platinum palladium germanide PtPdGe2 (Pmn21), (100) surface, d_slab = 7.3 Å; vdW-DF-cx; density of states within about 0.4 eV of the Fermi energy: 0.461 states/eV per atom
molybdenum cobalt nickel silicide MoCoNiSi6 (I4mm), (100) surface, d_slab = 5.5 Å; GGA-PBE (remark: doubtful: the cell's symmetry or starting geometry may have kept it from a lower structure); density of states within about 0.2 eV of the Fermi energy: 0.486 states/eV per atom
niobium arsenide NbAs2 (C2/m), point defect Si(As) (6-fold site), with 8.33% silicon; GGA-PBEsol; computed highest occupied to lowest unoccupied eigenvalue gap: 0.000 eV
Cs3RbH4 (Pm-3m); GGA-PBE (remark: doubtful: it includes the strain energy of another functional's geometry); excess enthalpy over a mechanical mixture of Fm-3m RbH and Fm-3m CsH: 7.310 meV/atom
ScSbSTe2 (Cm), 2D sheet, 1L; LDA (remark: doubtful); electron affinity χ: 5.00 eV
δ-TiN (001), d_slab = 14.9 Å; GGA-PBEsol; computed bandgap: 0.00 eV; vs experimental value: bulk TiN (rock-salt (B1), Fm-3m): band gap 0 eV (a metal, no gap)
molybdenum platinum telluride MoPtTe4 (P-6m2), point defect Nb(Mo), 1 out of 4; rVV10; density of states within about 0.4 eV of the Fermi energy: 0.462 states/eV per atom
ScS (Immm); SCAN; computed bandgap: 0.00 eV; vs experimental value: ScS (Fm-3m): band gap 0 eV (a metal, no gap)
3R-MoSe2 (R3m), 2D sheet, 5L; PBE+D3(BJ); conduction-band effective mass: 0.65 m_0
BiSb3Se3Te3 (Cm), point defect Bi(Sb)⁰ (site 2 of 3), 30-atom supercell, referenced to the pure elements; LDA (remark: doubtful: it includes the strain energy of another functional's geometry); formation enthalpy: -0.36 eV
B20 RhSi (P213); r²SCAN; unit-cell parameter a: 4.686 Å; vs experimental value: a = 4.685 Å (FeSi type)
strontium zirconium titanium oxide Sr2ZrTiO6 (I4/m), (100) surface, d_slab = 11.4 Å; HSE; IP: 7.02 eV
rutile TiO2 (110), d_slab = 12.9 Å; HSE; electron affinity χ: 4.79 eV; vs experimental value: TiO2 (rutile, P42/mnm): electron affinity 3.9 eV (approximate)
Pb3SSe2 (Immm), (001) surface, 6.5 Å film; r²SCAN (remark: doubtful: it includes the strain energy of another functional's geometry); E_surf: 0.59 J/m^2
tin germanide SnGe3 (P3m1), point defect Ga(Ge) (next to 4 Ge), 1 out of 27; LDA; density of states within about 0.4 eV of the Fermi energy: 0.114 states/eV per atom
Pt-Au compound PtAu (P-6m2), (11-20) surface, d_slab = 12.5 Å; WC; density of states within about 0.2 eV of the Fermi energy: 0.610 states/eV per atom
tiemannite (HgSe), (110) surface, d_slab = 17.4 Å; HSE; computed bandgap: 0.70 eV; vs experimental value: bulk HgSe (F-43m): band gap 0.0 eV (zero-gap material)
BiSbSeTe2 (R3m); r²SCAN+D3(BJ); direction-averaged hole mass m_h (harmonic mean): 0.144 m_0
Ga4TeSeS2 (P3m1), point defect Sb(Te), 1 out of 4; PET-OMat-S+D3(BJ) (machine-learned potential); substitution energy E_sub: 0.94 eV
PbGeSSe (Pmn21), (110) surface, 7.6 Å film; GGA-PBE; IP: 4.25 eV
PdPt5Ga2 (I4/mmm); GGA-PBE; density: 16.61 g cm⁻³; mean nearest-neighbour distance: 2.782 Å; unit-cell parameter a: 5.577 Å; length of lattice vector c: 7.852 Å; avg. distance from Pt to its 12 NNs: 2.784 Å; avg. distance from Pd to its 12 NNs: 2.784 Å
SnTi2N3Br (110) (P4/mmm), d_slab = 4.3 Å; GGA-PBEsol; electron affinity χ: 4.90 eV
hexagonal close-packed Ru (0001), d_slab = 8.5 Å; WC; computed bandgap: 0.00 eV; vs experimental value: bulk Ru (P63/mmc): band gap 0 eV (a metal, no gap)
NiCuAl2 (Imm2); GGA-PBEsol; unit-cell parameter a: 2.753 Å; length of lattice vector b: 7.774 Å; length of lattice vector c: 4.745 Å; density: 5.763 g cm⁻³; mean nearest-neighbour distance: 2.480 Å; shortest nearest-neighbor distance: 2.475 Å
In3PAs2 (11-20) (P3m1), d_slab = 4.2 Å; GGA-PBEsol; mean nearest-neighbour distance: 2.541 Å; slab thickness between the outermost nuclei: 2.786 Å; shortest nearest-neighbor distance: 2.485 Å
V2NbTa2C5 (Immm), (001) surface, 7.7 Å film; revPBE; work function: 3.69 eV
matlockite-type BaFI (100), d_slab = 9.2 Å; GGA-PBE; E_surf: 0.35 J/m^2
1T-HfSe2 (P-3m1), sheet, 3 layers; rVV10; cleavage energy E_cl: 0.41 J/m^2
KO3Br (11-20) (R3m), d_slab = 15.1 Å; r²SCAN (remark: doubtful: it includes the strain energy of another functional's geometry); E_surf: 0.19 J/m^2
Y2PtZn (P4/mmm), (110) surface, 5.0 Å film; GGA-PBE; work function: 3.30 eV
TiRuO4 (Cmmm); rVV10; density of states within about 0.4 eV of the Fermi energy: 0.527 states/eV per atom; spin polarization near E_F: -40.05 %; maximum atom-resolved spin moment: 1.032 μ_B
wurtzite InN; PBE0; computed largest gap near E_F: 1.325 eV; computed highest occupied to lowest unoccupied eigenvalue gap: 1.325 eV; vs experimental value: band gap 0.69 eV (wurtzite, 0 K)